First-principles data

GW (G₀W₀@HSE06) predicts that CdH12TeO9 in R3 has a theoretical lowest direct band-gap energy E_dir of 7.269 eV.
HSE predicts that the silver zinc scandium sulfide Ag2ZnSc2S5 in Cm has a theoretical lowest direct band-gap energy E_dir of 2.590 eV.
GGA-PBEsol gives NaScTi2O6 in R3 a theoretical lowest direct band-gap energy E_dir of 3.270 eV.
HSE gives KN3 in R-3m a theoretical lowest direct band-gap energy E_dir of 5.763 eV and a harmonic mean of the directional hole effective masses of 2.152 mₑ.
HSE predicts that cubic double perovskite Ba2ScTaO6 has a theoretical lowest direct band-gap energy E_dir of 4.673 eV. Experimentally, it has a band gap of 4.66 eV (powder, diffuse reflectance).
rev-vdW-DF2 gives ordered SnS1.5Se0.5 in P-1 a theoretical lowest direct band-gap energy E_dir of 0.705 eV.
HSE gives strontium peroxide in Pnma a theoretical lowest direct band-gap energy E_dir of 4.825 eV.
LAK predicts that ordered Rb2.5Li0.5Sb0.5As0.5 in R3m (using the K5LiSbAs cell parameters) has a theoretical lowest direct band-gap energy E_dir of 1.565 eV.
r²SCAN predicts that B5N3As2 in Cm (biaxial ε_∥ = +2%, (001) plane) has a theoretical lowest direct band-gap energy E_dir of 0.735 eV.
LDA gives W2CrSe4Te2 in P3m1 (under 6 GPa) a theoretical lowest direct band-gap energy E_dir of 0.748 eV.
HSE06@PBE gives ordered Sn0.75Ge0.25O2 in Pmmm (biaxial ε_∥ = -0.5%, (010) plane) a theoretical lowest direct band-gap energy E_dir of 2.710 eV.
HSE predicts that lithium barium orthosilicate in I-42m has a theoretical lowest direct band-gap energy E_dir of 6.512 eV.
optB86b-vdW predicts that carbon in C2/m has a theoretical lowest direct band-gap energy E_dir of 4.712 eV. Measurements on C (diamond) find a smallest direct gap of 7.3 eV (E0' transition).
DD-r²SCANH gives lithium triniobate in P2_1/c a theoretical lowest direct band-gap energy E_dir of 5.255 eV. In experiments on LiNb3O8 (P21/c), the band gap is 3.76 eV (powder, diffuse reflectance).
HSE gives the lithium cadmium gallium telluride LiCd2GaTe4 in I-4 a theoretical lowest direct band-gap energy E_dir of 1.847 eV and a harmonic mean of the directional hole effective masses of 0.306 mₑ.
HSE12 gives AgCNSe in Pnnm (-2.4% biaxial strain in the (010) plane) a theoretical lowest direct band-gap energy E_dir of 3.507 eV.
HSE gives a two-dimensional (2D) nanosheet of Ge2Bi2Se5 (strained +1% along both in-plane axes) (remark: doubtful: the cell may not be fully relaxed) a theoretical lowest direct band-gap energy E_dir of 1.165 eV and a mean in-plane 2D stress (positive = tensile) of 1.728 N/m.
sX-LDA gives MgGeZnSe3 in P3m1 a theoretical lowest direct band-gap energy E_dir of 1.408 eV.
HSE predicts that orthorhombic ZnSiN2 in Pna21 (+1.5% shear strain between [001] and [100]) has a theoretical lowest direct band-gap energy E_dir of 5.178 eV, a harmonic mean of the directional hole effective masses of 1.079 mₑ, a strain energy E_s of 0.737 meV per atom and a tangential stress of 1.539 GPa.
TPSSh gives barium metaniobate in Pmma (biaxial ε_∥ = +0.8%, (010) plane) a theoretical lowest direct band-gap energy E_dir of 3.395 eV. Experiment gives unstrained BaNb2O6 (C2221) a band gap of 3.77 eV (powder, diffuse reflectance).
GGA-PBEsol gives indium(I) bromide in Fm-3m a theoretical lowest direct band-gap energy E_dir of 0.817 eV. Experiment gives InBr (Cmcm) a smallest direct gap of 2.33 eV (2 K, polarised reflection).
DD-PBE0 predicts that the thallium ytterbium sulfide TlYbS2 in P6_3/mmc (remark: 4f levels left out) has a theoretical lowest direct band-gap energy E_dir of 3.072 eV.
r²SCANh gives PdS2O5 in C2/c (biaxial ε_∥ = +2.4%, (010) plane) a theoretical lowest direct band-gap energy E_dir of 2.068 eV.
HSE06+D3 predicts that C10H10Cl2HgN6O2 in P-1 has a theoretical lowest direct band-gap energy E_dir of 3.926 eV.
HSE predicts that Zr2Hf2S7Se in Cm (at 4 GPa) has a theoretical lowest direct band-gap energy E_dir of 0.863 eV.
HISS predicts that wurtzite AlN in P63mc (+1.12% shear strain between [11-20] and [1-100]) has a theoretical lowest direct band-gap energy E_dir of 6.766 eV, a harmonic mean of the directional hole effective masses of 0.694 mₑ, a strain energy E_s of 0.573 meV per atom and a tangential stress of 1.589 GPa. Measurements on unstrained AlN (adamantine, P63mc) find a band gap of 6.2 eV (300 K).
optB88-vdW predicts that Ca2ZnNSb in P2_1/m has a theoretical lowest direct band-gap energy E_dir of 0.813 eV.
HSE predicts that ordered SrTe0.25Se0.75 in P4/mmm has a theoretical lowest direct band-gap energy E_dir of 2.750 eV.
GGA-PBEsol predicts that LaInO3 in Pnma (on the lattice of LaMnO3) has a theoretical lowest direct band-gap energy E_dir of 4.099 eV.
r²SCAN predicts that hafnium disulfide in R-3m has a theoretical lowest direct band-gap energy E_dir of 2.174 eV.
LDA+SOC predicts that ordered In0.75Al0.25P0.75As0.25 in P3m1 has a theoretical lowest direct band-gap energy E_dir of 0.294 eV.
HSE predicts that AgCdGaTe2Se in Cc (biaxial ε_∥ = -3%, (100) plane) has a theoretical lowest direct band-gap energy E_dir of 0.990 eV, a strain energy E_s of 14.73 meV per atom and an avg. in-plane stress (+ = tension) of -2.517 GPa.